Computed values

When Ni4Cu5Sn3 in P3m1 is calculated with GGA-PBEsol, the volume is 13.1 Å³ per atom. When InAlPAs in Pmm2 (pressure: 0.5 GPa) is calculated with WC, the volume is 24.1 Å³ per atom. We ran GGA-PBE on zinc metagermanate in C2/c (+1.2% uniaxial deformation along [001]) and found that its volume is 12.7 Å³ per atom. We ran SevenNet-l3i5 (machine-learned potential) on GeSiO4 in Pmn21 and found that its volume is 8.8 Å³ per atom. We ran SevenNet-l3i5 (machine-learned potential) on Ti$_5$Al$_2$C$_3$ MAX phase and found that its volume is 13.3 Å³ per atom. When Hf$_2$ZrNbO$_8$ in P$\bar{4}$m2 (pressure: 1.5 GPa) is calculated with GGA-PBE, the volume is 11.1 Å³ per atom. We ran MACE-MPA-0 (machine-learned potential) on MgHgIn4S8 in F-43m (+3% biaxial strain in the (110) plane) and found that its volume is 24.3 Å³ per atom. When strontium copper tungstate in I4/m is calculated with WC (remark: doubtful), the volume is 12.3 Å³ per atom. Experimentally, it has a volume of 12.40 Å³/atom (diffraction). We ran MACE-MPA-0 (machine-learned potential) on zinc selenate in Pnma and found that its volume is 13.4 Å³ per atom. When In$_2$PAs in P3m1 (+1% (0001) biaxial strain) is calculated with DFT-LDA, the volume is 26.5 Å³ per atom. We ran GGA-PBEsol on Ga$_2$AlP$_3$ in Cmc2$_1$ (+0.8% (100) biaxial strain) and found that its volume is 20.4 Å³ per atom. When Sn$_2$SiGeO$_8$ in Pmmm (-1% (001) biaxial strain) is calculated with GGA-PBEsol, the volume is 10.3 Å³ per atom. When Cd2ZnS3 in I-4m2 (+1% uniaxial strain along [100]) is calculated with MACE-MPA-0 (machine-learned potential), the volume is 24.2 Å³ per atom. We ran GGA-PBE on Nd$_4$NiGa$_{12}$ in Im$\bar{3}$m and found that its volume is 19.8 Å³ per atom. We ran DFT-LDA on selenium in P3$_1$21 and found that its volume is 22.8 Å³ per atom. Experimentally, Se (P3121) has a volume of 26.10 Å³/atom (diffraction). When orthorhombic TiNiSi in Pnma (+3% (100) biaxial strain) is calculated with GGA-PBE, the volume is 13.7 Å³ per atom. As measured, unstrained TiNiSi (Pnma) has a volume of 13.19 Å³/atom (diffraction). We ran r²SCAN on TiTaSi2 in P-6m2 and found that its volume is 15.3 Å³ per atom. When NaLiBa$_2$As$_2$ in P$\bar{6}$2m (+1.5% (10$\bar{1}$0) biaxial strain) is calculated with GGA-PBE, the volume is 30.0 Å³ per atom. We ran GGA-PBE on Cu$_2$InAlS$_4$ in I$\bar{4}$ (-2% (001) biaxial strain) and found that its volume is 19.9 Å³ per atom. We ran r²SCAN on inverse perovskite Sr$_3$PbO and found that its volume is 27.7 Å³ per atom. When Sr3PbO (Pm-3m) is measured, the volume is 27.32 Å³/atom (diffraction). When LuGe2 in Cmmm (+1% biaxial strain in the (100) plane) is calculated with GGA-PBEsol, the volume is 19.5 Å³ per atom. When Al$_4$HfTaC$_5$ in R3m is calculated with MACE-MPA-0 (machine-learned potential), the volume is 11.6 Å³ per atom. We ran GGA-PBE on LuBiAl2O6 in P4/mmm (at 2.5 GPa) and found that its volume is 10.3 Å³ per atom. When CuNi$_3$In$_2$ in P$\bar{6}$m2 is calculated with GGA-PBEsol, the volume is 15.4 Å³ per atom. When Sc$_2$Co$_2$N$_3$Cl$_3$ in P$\bar{6}$m2 is calculated with GGA-PBE (remark: not the ground state), the volume is 15.3 Å³ per atom. We ran GGA-PBEsol on Sr$_2$TiTaO$_6$ in P4/mmm and found that its volume is 12.5 Å³ per atom. We ran DFT-LDA on Zn$_2$SSe in P3m1 and found that its volume is 20.1 Å³ per atom. We ran PET-MAD-S 1.6 (machine-learned potential) on lithium orthotantalate in Pmn2$_1$ and found that its volume is 11.2 Å³ per atom. Experimentally, Li3TaO4 (C2/c) has a volume of 9.43 Å³/atom (293 K, diffraction). When In$_2$AlSb$_3$ in P3m1 is calculated with GGA-PBEsol, the volume is 32.8 Å³ per atom. When ScInN$_2$ in Fd$\bar{3}$m is calculated with MACE-MPA-0+D3(BJ) (machine-learned potential), the volume is 11.9 Å³ per atom. We ran r²SCAN on B1 lanthanum arsenide (-2% (001) biaxial strain) and found that its volume is 28.8 Å³ per atom. Experimentally, unstrained LaAs (Fm-3m) has a volume of 29.09 Å³/atom (diffraction). We ran CHGNet 0.3.0 (machine-learned potential) on GeZrO3 in Amm2 and found that its volume is 14.8 Å³ per atom.